First-principles data

B2 LaCd
functional: DFT-LDA
compression modulus: 56 GPa

PdPtGe in I-4m2
functional: PET-OMat-S (machine-learned potential)
compression modulus: 155 GPa

NbRuRhAl in P4mm, no. 99
functional: PET-OMat-S (machine-learned potential)
compression modulus: 205 GPa

fcc Cu
functional: DFT-LDA
compression modulus: 184 GPa
measured: bulk modulus 133 GPa (298 K)

O3-NaScO2 in R-3m
functional: PET-OMAD-S (machine-learned potential)
compression modulus: 105 GPa

InAlN2 in P3m1
functional: DFT (PBEsol)
compression modulus: 162 GPa

HfTiCN in P3m1
functional: PET-OMAD-S (machine-learned potential)
compression modulus: 221 GPa

ordered Mg₀.₇₅Zn₀.₂₅O in I4/mmm, no. 139, (001)-plane biaxial strain: +3.6%
functional: DFT (PBEsol)
compression modulus: 133 GPa

BaGaGeH in P3m1, no. 156
functional: DFT (PBEsol)
compression modulus: 49 GPa

PbFBr in P4/nmm
functional: PET-OMAD-S (machine-learned potential)
compression modulus: 43 GPa

KYO₂ in R3̄m, no. 166
functional: BLYP
compression modulus: 77 GPa

ordered K₀.₂₅Na₀.₇₅F in Pm3̄m, no. 221
functional: DFT (PBE)
compression modulus: 39 GPa

RuIr in P4/mmm, no. 123
functional: MACE-MPA-0 (machine-learned potential)
compression modulus: 392 GPa

ZrTa₂B₆ in R3̄m, no. 166
functional: DFT (PBEsol)
compression modulus: 297 GPa

HfMoVC₂ in R3m, no. 160
functional: DFT (PBEsol)
compression modulus: 240 GPa

CoSbS in P2₁3, no. 198
functional: DFT (PBEsol)
compression modulus: 136 GPa

wurtzite CdTe in P6₃mc, no. 186
functional: optB88-vdW
compression modulus: 39 GPa
measured: CdTe (cubic ZnS type, F-43m): bulk modulus 42 GPa (mean cation polyhedral modulus, equals crystal's by symmetry)

W₂Al₃ in I4/mmm, no. 139
functional: r2SCAN meta-GGA
compression modulus: 167 GPa

Sc4SeN3 in Pm-3m
functional: DFT (PBEsol)
compression modulus: 162 GPa

tetragonal TiH₂, under an applied pressure of 6 GPa
functional: PET-OMAD-S (machine-learned potential)
compression modulus: 170 GPa
measured: TiH2 (I4/mmm): bulk modulus 142 GPa (powder, synchrotron X-ray diffraction to 90 GPa)

wurtzite InSb, wurtzite starting geometry
functional: PET-OMAD-S (machine-learned potential)
compression modulus: 45 GPa
measured: InSb (zincblende, F-43m): bulk modulus 47.4 GPa

body-centered cubic Rb
functional: optB88-vdW
compression modulus: 7 GPa
measured: bulk modulus 2.5 GPa (bcc)

2H-AlN, (101̄0)-plane biaxial strain: -0.5%
functional: DFT (PBEsol)
compression modulus: 207 GPa
measured: unstrained AlN (hexagonal, P63mc): bulk modulus 207.9 GPa

rock-salt BaSe
functional: DFT (PBEsol)
compression modulus: 40 GPa
measured: bulk modulus 41.5 GPa